## Li2Mg2SbBi [P4mm, #99]
DFT (PBEsol) results
calculated Eg^dir: 0.627 eV

## AuCs4I2Cl [P2/m, #10]
r2SCAN meta-GGA results
calculated Eg^dir: 3.753 eV

## SbS2 [C2/m, #12], under biaxial strain of +1% in the (001) plane, other dimensions fixed
DFT-LDA results
calculated Eg^dir: 0.428 eV

## ZnPbRb2F6 [Fm-3m, #225]
DD-r²SCANH results
calculated Eg^dir: 8.557 eV

## HgGeS [P3m1, #156], +1.2% (0001) biaxial strain
HSE06 hybrid DFT results
calculated Eg^dir: 1.800 eV

## elpasolite CLLC [Fm-3m, #225]
GW (G0W0 from HSE06) results
calculated Eg^dir: 8.140 eV

## Sb4S4I3Cl [Cm]
HSE06+D3(BJ) results
calculated Eg^dir: 1.668 eV

## zirconium trisulfide (ZrS3) [P21/m, #11], uniaxial strain ε = +2% along [100]
revM11 results
calculated Eg^dir: 7.010 eV
experiment: unstrained ZrS3 (ZrSe3 type, P21/m): smallest direct gap 2.57 eV (single crystal, E perpendicular to b, optical absorption)

## CuCd2AlS4 [I-4], on the lattice of CuHg2AlS4
B3PW91 results
calculated Eg^dir: 2.454 eV

## KCdTlCl6 [P312]
DSH results
calculated Eg^dir: 5.684 eV

## Mg2Sc3AlO8 [R-3m]
HISS results
calculated Eg^dir: 7.047 eV

## Cu2SrO2 [I41/amd, #141], uniaxial strain ε = -1% along [001]
HSE03 results
calculated Eg^dir: 3.027 eV
experiment: unstrained Cu2SrO2 (I41/amd): band gap 3.3 eV